Calculated properties

formula  space group  method  bulk modulus [GPa]  experimental value
AlGaNP  P3m1, No. 156  SevenNet-l3i5 (machine-learned potential)  88  -
TaP  I41md  r2SCAN+SOC  213  bulk modulus 225 GPa (synchrotron XRD in a diamond anvil cell)
Li2GaAlGe2 (lithium gallium aluminum germanide)  R3m, No. 160  DFT-PBEsol  58  -
Sn2CGe  Pmm2, No. 25  DFT-PBEsol  73  -
calcium nitride fluoride  P-3m1, No. 164  SevenNet-0+D3(BJ) (machine-learned potential)  68  -
BaPbHf2O6 (barium lead hafnium oxide)  P4/mmm, No. 123  SevenNet-0 (machine-learned potential)  165  -
VNbC2 (vanadium niobium carbide)  P4/mmm, No. 123  PET-OMAD-S (machine-learned potential)  278  -
KMnSb  P4/nmm  DFT-r2SCAN  27  -